Simulation summary

CeGa6Ir2La (space group Amm2), (001) biaxial strain, ε_∥ = +2%, ε_⊥ = 0 by MACE-MPA-0 (machine-learned potential) => lowest optical phonon at the zone centre (negative if imaginary) 41.09 cm⁻¹
ILaPt (space group P-3m1) by rVV10 => elastic constant C13 22.92 GPa, elastic constant C33 39.46 GPa, elastic constant C44 11.80 GPa, Poisson's ratio (Hill average) 0.345
CuNi2Zr (space group I-4m2) by EAM (force field) => lowest optical phonon at the zone centre (negative if imaginary) 142.6 cm⁻¹
BaLa3Zn2 (space group P4mm) by DFT (PBEsol) => lowest optical phonon at the zone centre (negative if imaginary) 34.97 cm⁻¹
Cr3Ge (space group Pm-3n), -1% biaxial strain in the (001) plane by r2SCAN meta-GGA => volume 11.6 Å³ per atom
BaPdCuGa (space group R3m), +1.5% biaxial strain in the (0001) plane by PET-OMAD-S (machine-learned potential) => energy relative to the unstrained cell 4.290 meV/atom, mean in-plane stress, positive in tension 1.925 GPa
B4Ga3P7 (space group I-4m2), (100) in-plane biaxial strain of -1% by HISS => volume 14.6 Å³ per atom
C2Hf (space group P6/mmm), in the unit cell of HfB2 by rMS-RPBEl => density of states within about 0.2 eV of the Fermi level 0.305 states/eV per atom, mean Fermi velocity 8.373 10⁵ m/s
TiSi2-type Ge2Ti by PET-OMat-S (machine-learned potential) (remark: without LO-TO splitting) => highest zone-center phonon frequency 292 cm⁻¹
Bi2O2Se (space group I4/mmm) by r2SCAN meta-GGA => lattice constant a 3.893 Å, lattice constant c 12.28 Å, density 9.437 g/cm³, mean distance to the nearest neighbour 2.513 Å, shortest distance from O to its first shell of neighbours 2.318 Å, longest distance from O to its first shell of neighbours 2.318 Å [experiment: a = 3.891, c = 12.213 Å (diffraction)]
CdIn4P4Se (space group R3m) by DFT (PBEsol) => elastic constant C13 38.09 GPa, elastic constant C33 116.3 GPa, elastic constant C44 23.87 GPa, Poisson's ratio (Hill average) 0.307, longitudinal speed of sound in a polycrystal 4.510 km/s, transverse speed of sound in a polycrystal 2.380 km/s
CuLaTe (space group P-6m2), in the unit cell of LaPdTe by DFT (PBEsol) => density of states within about 0.2 eV of the Fermi level 0.256 states/eV per atom, mean Fermi velocity 3.331 10⁵ m/s, Drude plasma energy (mean over directions) 1.659 eV, Drude plasma energy (in the basal plane) 1.722 eV, Drude plasma energy (along c) 1.525 eV, resistivity times mean free path, ρλ (mean over directions) 73.44 10⁻¹⁶ Ω m²
MnPt4Ta2V (space group Cmmm) by rev-vdW-DF2 (remark: doubtful: it includes the strain energy of another functional's geometry) => formation energy -0.58 eV per atom
ClIn (space group P63/mmc) by HSE06 hybrid DFT => calculated band gap 3.22 eV
Zr5C2N3 (space group P-6m2), on the lattice of Nb5C2N3 by LAK => density of states within about 0.2 eV of the Fermi level 0.414 states/eV per atom
ZrNb5 (space group Cmmm), at 7.5 GPa by MACE-MPA-0 (machine-learned potential) => volume 18.2 Å³ per atom